How well do first-principles methods describe GeF4 (I-43m)?

Volume
- expt.: 16.50 Å³/atom (diffraction)
- calculated, CHGNet 0.3.0+D3(BJ) (machine-learned potential): 15.8 Å³/atom
- calculated, PET-OMAD-S+D3(BJ) (machine-learned potential): 15.79 Å³/atom
- calculated, PET-OMat-S+D3(BJ) (machine-learned potential): 16.61 Å³/atom
- calculated, HSE06+D3: 16.42 Å³/atom
- calculated, PBEsol+D3(BJ): 15.01 Å³/atom
- calculated, rev-vdW-DF2: 16.58 Å³/atom
- calculated, vdW-DF3-opt1: 15.1 Å³/atom
- calculated, r2SCAN+rVV10: 14.6 Å³/atom
- calculated, r2SCAN+D4: 15.07 Å³/atom
- calculated, optB86b-vdW: 16.24 Å³/atom
- calculated, PBEsol+D3: 15.8 Å³/atom
- calculated, LDA: 13.46 Å³/atom
- calculated, MACE-MPA-0+D3(BJ) (machine-learned potential): 17.5 Å³/atom
- calculated, r2SCAN: 15.65 Å³/atom

Density
- expt.: 3.148 g/cm³ (solid)
- calculated, r2SCAN: 3.15 g/cm³
- calculated, r2SCAN+D4: 3.28 g/cm³
- calculated, r2SCAN+rVV10: 3.37 g/cm³
- calculated, rev-vdW-DF2: 2.97 g/cm³
- calculated, optB86b-vdW: 3.04 g/cm³
- calculated, HSE06+D3: 3.006 g/cm³

Lattice constant a
- expt.: 5.485 Å (diffraction)
- calculated, HSE06+D3: 5.476 Å